Computed values

Crystal; Space group; System; Method; Result; observed
Ba2Sr5Sb3O2; I4/mmm; 121Sb Mössbauer spectrum; r2SCAN+rVV10; average Mössbauer isomer shift (IS) referenced to InSb 1.56 mm/s; -
Y5NbRu6; Immm; -; DFT (r2SCAN); "average Y Bader charge 1.51 e; average Nb Bader charge 1.11 e; average Ru Bader charge -1.44 e"; -
MgSiTeO6; P-31c; -; DFT (r2SCAN); "average Bader volume per Mg atom 5.0 Å³; average Bader volume per Si atom 2.5 Å³; average Bader volume per Te atom 8.3 Å³; average Bader volume per O atom 12.7 Å³"; -
SrCaMgSbAs; Cmc21; -; r2SCAN+rVV10; effective mass of electrons 0.34 m0; -
MgPdSi; P21/c; -; DFT (r2SCAN); "nearest-neighbour spacing d(Si–Si) 2.33 Å; d_NN(Pd–Si) 2.35 Å; d_NN(Mg–Si) 2.83 Å"; -
YPdPtAl; P63mc; -; DFT (r2SCAN); "EFG tensor eigenvalue V_zz for Al 3.23 ×10²¹ V/m²; (V_xx − V_yy)/V_zz at the Al site 0.00; magnitude of C_Q(Al) 11.4 MHz; highest Al NQR frequency 3.43 MHz"; -
La6RhAg2C; P21/c; -; DFT (r2SCAN); "intraband plasma frequency 1.86 eV; v_F,rms 1.96 ×10⁵ m/s; product of resistivity and mean free path 30.5 ×10⁻¹⁶ Ω m²; lowest free-carrier plasma energy 1.70 eV; Drude plasma energy (maximum over directions) 1.99 eV; figure of merit ρλ along the optimal transport axis 27.7 ×10⁻¹⁶ Ω m²"; -
Ti3Cr2Si3; P63/mcm; -; DFT (r2SCAN); "titanium 3d occupation number per atom 3.0; barycentre of the filled part of the Ti 3d band referenced to the Fermi energy -1.93 eV; chromium 3d occupation number per atom 5.3; barycentre of the filled part of the Cr 3d band referenced to the Fermi energy -2.29 eV; silicon 3p occupation number per atom 3.0; barycentre of the filled part of the Si 3p band referenced to the Fermi energy -3.76 eV"; -
Nb14AlSn; P4/mmm; -; DFT (r2SCAN); "450 nm reflectance 53 %; 550 nm reflectance 58 %; 633 nm reflectance 64 %; 650 nm reflectance 64 %"; -
ScMg2Pt9; P4/mmm; -; DFT (r2SCAN); "N_3d(E_F) of Sc in states/(eV·Sc atom) 0.32; N_5d(E_F) of Pt in states/(eV·Pt atom) 0.83"; -
RbMn3FeO8; Cm; -; hybrid DFT (HSE06); calculated band gap E_g 2.7 eV; -
C12H15ClN2OS; P-1; -; r2SCAN+rVV10; "carbon 2p occupation number per atom 2.7; band center ε_2p − E_VBM of occupied C states -4.91 eV; hydrogen 1s occupation number per atom 0.7; band center ε_1s − E_VBM of occupied H states -5.23 eV; oxygen 2p occupation number per atom 4.3; band center ε_2p − E_VBM of occupied O states -3.61 eV"; -
PtAgSn2; P-3m1; -; DFT (r2SCAN); "EFG tensor eigenvalue V_zz for Ag -10.6 ×10²¹ V/m²; (V_xx − V_yy)/V_zz at the Ag site 0.00; EFG tensor eigenvalue V_zz for Sn 5.53 ×10²¹ V/m²; (V_xx − V_yy)/V_zz at the Sn site 0.00"; -
Pd2CuAl4; P4/mmm; -; DFT (r2SCAN); incompressibility 138 GPa; -
RhCu5; C2/m; -; DFT (r2SCAN); "shear modulus 55.9 GPa; Young's modulus 152 GPa; Poisson ratio 0.36; volumetric mass density 9.77 g/cm3; modulus of hydrostatic compression 179 GPa; universal elastic anisotropy index 2.1"; -
La2Pd3PtGe4; P-4m2; -; DFT (r2SCAN); atomic volume 19 Å^3/atom; -
CaBiCoO5; P21/c; -; r2SCAN+U; "m*_DOS (electrons) 1.2 m0; N_c at room temperature 3.2e+19 per cm³; energy separation to the next conduction band of the same spin 0.16 eV; hole effective mass 13 m0; hole DOS mass m_dh 11 m0; effective DOS N_v (T = 300 K) 9.3e+20 per cm³"; -
Cs3Cd2MnBr9; P-3m1; -; r2SCAN+U+rVV10; ΔH_f -1.5 eV per atom; -
TiV5Mo4; P4/mmm; -; DFT (r2SCAN); "d ln M/d ln V 7.63; modulus of hydrostatic compression 195 GPa"; -
Cd2ZnSe3; Imm2; -; hybrid DFT (HSE06); "calculated direct band gap 1.71 eV; calculated band-gap energy (incl. SOC) 1.61 eV"; Cd2ZnSe3 (alloy, P63mc): band gap = 1.99 eV (295 K, photoluminescence)
AlTa4S8; P63/mmc; -; hybrid DFT (HSE06); calculated band gap E_g 0.0 eV; -
Ti6IrGe2; P-62m; -; DFT (r2SCAN); "N_3d(E_F) of Ti in states/(eV·Ti atom) 0.66; N_5d(E_F) of Ir in states/(eV·Ir atom) 0.27; N_4s(E_F) of Ge in states/(eV·Ge atom) 0.007; N_4p(E_F) of Ge in states/(eV·Ge atom) 0.14"; -
YPdAsO; P4/nmm; -; DFT (r2SCAN); "450 nm reflectance 33 %; 550 nm reflectance 27 %; 633 nm reflectance 14 %; 650 nm reflectance 13 %"; -
CaLaGa3OS6; P21; -; DFT (r2SCAN); "elastic stiffness C11 110 GPa; elastic stiffness C12 32.7 GPa; elastic stiffness C13 32.2 GPa; elastic stiffness C22 108 GPa; elastic stiffness C23 47.8 GPa; elastic stiffness C33 107 GPa"; -
RaSrBiI; R3m; -; r2SCAN shifted to the HSE06 gap with spin–orbit coupling; "refractive index perpendicular to the c axis at 589 nm 2.68; real part of the refractive index for E ∥ c at 589 nm 3.04"; -
CoF2; Pbcn; -; r2SCAN+U; average spin moment m_s per Co site including the moments it induces 3 Bohr magnetons; -
Sr2Mn2P2N; C2/m; -; DFT (r2SCAN); net magnetic moment μ 0.0 μB per atom; -
thallium tetrafluoroaluminate; P4/mmm; -; hybrid DFT (HSE06); "calculated direct band gap 5.53 eV; calculated band-gap energy (incl. SOC) 5.24 eV; calculated smallest same-k valence-to-conduction gap with SOC 5.29 eV"; -
TiIr4Zn2Sn; P4/mmm; -; DFT (r2SCAN); "N_3d(E_F) of Ti in states/(eV·Ti atom) 0.25; N_5d(E_F) of Ir in states/(eV·Ir atom) 0.25; N_3d(E_F) of Zn in states/(eV·Zn atom) 0.007; N_5s(E_F) of Sn in states/(eV·Sn atom) 0.037; N_5p(E_F) of Sn in states/(eV·Sn atom) 0.099"; -
Sc4ZrIr5; P4/mmm; -; DFT (r2SCAN); "bare intraband plasma frequency ħω_p 5.01 eV; minimum unscreened ħω_p over polarizations 3.63 eV; first (lowest) plasmon energy 11.87 eV; plasmonic quality factor −ε_1/ε_2 at 633 nm 0.42; absorptance averaged over the solar spectrum in the opaque limit 39 %; daylight transmittance of a 10 nm film 34 %"; -
Mo2CrFe3; R-3m; -; DFT (r2SCAN); largest sphere-integrated spin magnetic moment 2.40 Bohr magnetons; -
Cs8As2Te; Immm; -; hybrid DFT (HSE06); calculated band gap E_g 1.0 eV; -